At the PBEsol level, BaLaNi2O6 in No. 123 shows a computed VBM–CBM gap of 0.0 eV.
According to PBE, TiSnO4 in Pnc2 (remark: doubtful) has a hole eff. mass (directional harmonic avg.) of 2.304 mₑ.
At the PET-MAD-S 1.6 (machine-learned potential) level, LiZnN in No. 129 shows an energy relative to the ordered F-43m structure of 82.03 meV per atom.
At the PBEsol level, CaMg2 in No. 194 shows a computed VBM–CBM gap of 0.0 eV.
According to PBEsol, Y3ReB7 in Cmcm (-0.8% biaxial strain in the (001) plane) (remark: doubtful) has an electronic density of states near the Fermi level (within about 0.4 eV) of 0.279 states/eV per atom.
According to rev-vdW-DF2, a free-standing 2D crystal of WSeTe (remark: doubtful) has an EA of 4.0 eV.
According to PBE, cubic perovskite SrSnO3 has an average volume per atom of 14 Å³ per atom. In experiments on SrSnO3 (Pnma), the volume is 13.13 Å³/atom (diffraction).
At the LDA level, ZrSnS4 in No. 164 (remark: doubtful: it includes the strain energy of another functional's geometry) shows an E_form of -1.1 eV/atom.
At the PBEsol level, ordered Mg0.25Cd0.25Zn0.5O in No. 38 shows an a-axis length of 3.319 Å, a cell parameter along the b axis of 7.854 Å, a c-axis length of 8.264 Å, a crystal density of 5.110 g/cm³ and a mean nearest-neighbour distance of 1.989 Å.
According to PET-OMat-S+D3(BJ) (machine-learned potential), BaLaBiCl8 in No. 5 (+1% uniaxial strain along [010]) has an average volume per atom of 26 Å³ per atom.
According to PBEsol, InGaAl2P4 in R3m (+1.5% biaxial strain in the (10-10) plane) has a c-axis length of 39.22 Å, a crystal density of 3.424 g/cm³, a mean nearest-neighbour distance of 2.399 Å, a distance from aluminum to the closest atom in its first coordination shell of 2.374 Å, a longest Al–X distance (X = first-shell neighbor) of 2.410 Å and a (10-10) out-of-plane strain of -1.014 %.
At the PBEsol level, GeSiC in Imm2 (+2% biaxial strain in the (001) plane, other dimensions held) shows a computed VBM–CBM gap of 0.0 eV.
At the HSEsol level, TaVNb2O10 in P1 shows a computed Eg (direct) of 2.942 eV.
At the PBE level, ordered GeZr0.5Ti0.5O3 in No. 123 (at 4 GPa) shows an a-axis length of 3.995 Å, a c-axis length of 7.906 Å, a crystal density of 5.006 g/cm³, a mean nearest-neighbour distance of 2.101 Å, a distance from germanium to the closest atom in its first coordination shell of 2.698 Å and a longest Ge–X distance (X = first-shell neighbor) of 2.927 Å.
According to PBE, LaYO3 in No. 156 (-0.75% uniaxial strain along [1-100]) has an average volume per atom of 15 Å³ per atom.
At the MACE-MPA-0 (machine-learned potential) level, MgCoSn2H6 in No. 38 (remark: doubtful: it relaxed to a cell whose proportions differ from the given one's by over 8%) shows an E_form of 0.2 eV/atom.
At the PBEsol level, Ba2Ni2OS2F2 in No. 139 shows a net magnetic moment μ of 0.1 μB/atom.
At the PBE level, Sc3PbC in No. 221 (+1.5% biaxial strain in the (001) plane) shows a crystal density of 6.052 g/cm³, a mean nearest-neighbour distance of 2.481 Å, a distance from scandium to the closest atom in its first coordination shell of 2.267 Å, a longest Sc–X distance (X = first-shell neighbor) of 2.314 Å and a (001) out-of-plane strain of -0.573 %.
At the LDA level, LiTiC2O6 in No. 155 shows a net magnetic moment μ of 0.1 μB/atom.
According to GW (G0W0 from PBE), NaSbSeTe in No. 156 has a computed VBM–CBM gap of 0.6 eV.
According to PBEsol, InGaNAs in No. 156 (+2.4% biaxial strain in the (0001) plane) has an average volume per atom of 19 Å³ per atom.
According to PBE, InAl4P3As2 in R3m (+2.4% biaxial strain in the (0001) plane) has a (0001) out-of-plane strain of -1.167 %.
According to PBEsol, In3AsSb2 in P3m1 (+1% biaxial strain in the (0001) plane) has a computed VBM–CBM gap of 0.0 eV.
According to PBE, TaNb2N3 in No. 38 (+1.5% uniaxial strain along [010]) has a computed VBM–CBM gap of 0.0 eV.
At the r2SCAN level, VCl2 in No. 12 (+4.5% shear strain between [010] and [001]) shows a largest atomic spin magnetic moment of 2.428 Bohr magnetons.
According to GW (G0W0 from PBE), tetragonal PtS (+0.75% biaxial strain in the (001) plane) has a computed VBM–CBM gap of 1.3 eV. In experiments on unstrained PtS (tetragonal, B17, P42/mmc), the optical gap is 0.8 eV (polycrystal).
At the HSE06 level, ordered Ba0.5Ca0.5TiO3 in No. 8 (on the lattice of BaSrTi2O6) shows a computed VBM–CBM gap of 3.7 eV.
According to r2SCAN, Cu2CdSnO4 in P-3m1 (+0.8% biaxial strain in the (11-20) plane) has an average volume per atom of 15 Å³ per atom.
According to GFN1-xTB (tight binding), 1T-TiSe2 in No. 164 (at 3 GPa) (remark: doubtful: it relaxed to a cell whose proportions differ from the given one's by over 8%) has an average volume per atom of 19 Å³ per atom. Measurements on TiSe2 (P-3m1) at ambient pressure find a volume of 21.80 Å³/atom (diffraction).
According to rigid-ion Morse (force field), hexagonal GeO2 (+1.5% uniaxial strain along [1-100]) has an average volume per atom of 17 Å³ per atom. In the lab, unstrained GeO2 (P3221) shows a volume of 13.53 Å³/atom (diffraction).
According to PBE+D3(BJ), CdSe in No. 154 has a computed Eg (direct) of 0.652 eV. In experiments on CdSe (hexagonal, P63mc), the band gap is 1.74 eV.
At the PBE level, SnSi7 in R3m (+2% biaxial strain in the (0001) plane, other dimensions held) shows a mean nearest-neighbour distance of 2.408 Å, a distance from silicon to the closest atom in its first coordination shell of 2.367 Å and a longest Si–X distance (X = first-shell neighbor) of 2.637 Å.